First-principles data

With DFT (PBEsol), we obtain for β-Pt2Si a unit-cell edge length a of 6.491 Å, a lattice parameter c of 3.544 Å, a density of 16.11 g/cm3, a mean NN distance of 2.420 Å, a shortest center-to-vertex distance in the Pt coordination polyhedron of 2.371 Å and a largest Pt–ligand distance in the first coordination shell of 2.840 Å. Experiment gives it a = 6.436, c = 3.569 Å (β, Fe2P type) and a density of 16.271 g/cm³ (β, Fe2P type, X-ray density). With AM05, we obtain for TiTa7Al2C6 (P3m1) a calculated band gap of 0.0 eV. Calculations on cubic Cu (No. 225) with MEAM (force field) yield a volume of 12 Å3/atom. When Cu (Fm-3m) is measured, the volume is 11.81 Å³/atom (diffraction). With r²SCAN+D3(BJ), we obtain for trigonal ScAlTe3 (No. 156) a density of 4.803 g/cm3, a mean NN distance of 2.748 Å, a unit-cell edge length a of 4.139 Å, a lattice parameter c of 10.60 Å and a mean distance between the aluminum site and the 6 closest atoms of 2.839 Å.